Computed values

orthorhombic Mn<sub>2</sub>Fe<sub>3</sub>Ga<sub>3</sub> (Pmmm) was studied in r²SCAN, where its V/N equals 13 Å³ per atom.

Within r²SCAN, Ti6Si2B (P-62m) is found to have a mass density of 4.48 g cm⁻³, an E<sub>compound</sub> − E<sub>competing</sub> phases of -20 meV/atom, a cohesive energy per atom of 5.54 eV/atom and a total DOS at the Fermi energy of 0.52 per eV per atom.

Mn2CoSn (Imm2) was studied in r²SCAN, where its largest local moment equals 3.71 μB, its magnetisation μ<sub>0M</sub> equals 0.00 T and its magnitude of the spin polarisation of the Fermi-level density of states equals 0.00 %. Measurements on Mn2CoSn (F-43m) find a saturation moment per atom of 0.745 μB (polycrystal, 5 K, SQUID).

Within HSE06, triclinic CaRuO<sub>4</sub> (P-1) is found to have a calculated energy band gap of 2.2 eV.

Within r²SCAN, a (111) slab of cubic Mg<sub>4</sub>Rh<sub>7</sub>As<sub>6</sub> (Im-3m) is found to have a surface energy σ of 1.1 J/m2.

9R-BaMnO3 (R-3m) was studied in r2SCAN+U, where its calculated lowest direct bandgap equals 2.40 eV.

Within r²SCAN, cubic CuNi<sub>2</sub>O<sub>4</sub> (Fd-3m) is found to have a ΔE<sub>f</sub> of -1.0 eV/atom.

Within r²SCAN, B2 ScCd (Pm-3m) is found to have a modulus of rigidity of 37 GPa and a modulus of elasticity of 96 GPa.